Simulation summary

## monoclinic In2Al2S3Se (Pm, no. 6), under biaxial strain of +1.5% in the (010) plane, other dimensions fixed
DFT-LDA results
hole effective mass m_h* harmonically averaged over directions: 0.582 m0

## IrPtSi2 (P21/m)
GGA-PBE results
V/N: 15 A^3/atom

## BaSrRu2O6 (P4/mmm), -1.5% biaxial strain in the (100) plane, other dimensions held
GGA-PBEsol results
remark: doubtful
DOS near E_F (about ±0.2 eV): 0.552 states/eV per atom
maximum atom-resolved spin moment: 1.053 μ_B

## tetragonal SnGeSi6 (P-42m, no. 111), at p = 2 GPa
DFT-LDA results
lowest zone-center optical phonon frequency (negative if imaginary): 71.43 cm⁻¹

## hexagonal lanthanum aluminum germanide (P-6m2, no. 187)
GGA-PBEsol results
ΔE_f: -0.7 eV atom⁻¹

## hexagonal zinc metatitanate, (11-20) plane strained biaxially by -2.4%
rigid-ion Morse (force field) results
energy relative to the unstrained structure: 12.76 meV atom⁻¹
mean in-plane stress σ_∥ (positive = tensile): -8.600 GPa

## tetragonal lanthanum orthotantalate (P-4m2, no. 115), at p = 4.5 GPa
GGA-PBEsol results
V/N: 12 A^3/atom
measured: LaTaO4 (Cmc21) at ambient pressure: volume 13.61 Å³/atom (diffraction)

## cubic Cs2KAsI6 (Fm-3m, no. 225)
GGA-PBEsol results
V/N: 45 A^3/atom

## tetragonal Li4ZrTiSi2O10 (P4mm, no. 99), (001) plane strained biaxially by +1.2%
GGA-PBEsol results
relative change in the (001) interplanar spacing: -1.609 %

## trigonal PdPtBiI (P3m1, no. 156)
LAK results
DOS near E_F (about ±0.2 eV): 0.292 states/eV per atom

## tetragonal BaSrHfZrO6 (P42/mmc, no. 131)
SevenNet-l3i5 (machine-learned potential) results
V/N: 15 A^3/atom

## orthorhombic Ga2TeS (Fmmm, no. 69)
r²SCAN results
ρ: 4.862 g cm⁻³
mean nearest-neighbour distance: 2.616 Å
lattice parameter a: 6.451 Å
b lattice parameter: 11.08 Å
lattice constant c: 11.43 Å
average Ga-site bond length (first coordination sphere): 3.173 Å